Calculated properties

formula  space group  case  method  remark  cell volume per atom [Å³/atom]  experimental value
PuCl3  P6_3/m, No. 176  +1.5% biaxial strain in the (0001) plane  DFT-PBEsol  -  24.3  unstrained PuCl3 (P63/m): volume = 24.99 Å³/atom (diffraction)
TiCu3Zn4  P4/mmm, No. 123  -  SevenNet-l3i5 (machine-learned potential)  doubtful: it relaxed to a cell whose proportions differ from the given one's by over 8%  13.9  -